First-principles data

1. NdNi4In [F-43m, cubic]: DFT-r2SCAN (remark: 4f levels left out) calculated band gap 0.00 eV
2. CaHgO2 [P6_3/mmc, hexagonal]: DFT-r2SCAN shear modulus 17 GPa, Young's modulus 47 GPa
3. copper(III) oxide (Cu2O3) [Fdd2, orthorhombic]: DFT-HSE06 calculated least direct gap 1.55 eV
4. BiS3Cl3 [P-3]: DFT-r2SCAN density 3.06 g/cm³, energy above competing phases 32 meV/atom, cohesive energy 2.77 eV/atom
5. K6CdAs2Se [R-3m]: G0W0 with spin-orbit coupling calculated band gap 1.98 eV
6. columbite-type zinc metavanadate: DFT-r2SCAN volume 10.0 Å³/atom [measured: ZnV2O6 (C2): volume 11.07 Å³/atom (diffraction)]
7. RbYPt4 [R-3m, rhombohedral]: DFT-PBEsol volume 19.3 Å³/atom
8. Ca2MgSeS2 [P3m1, trigonal], (01-12) surface: DFT-r2SCAN surface energy 0.46 J/m2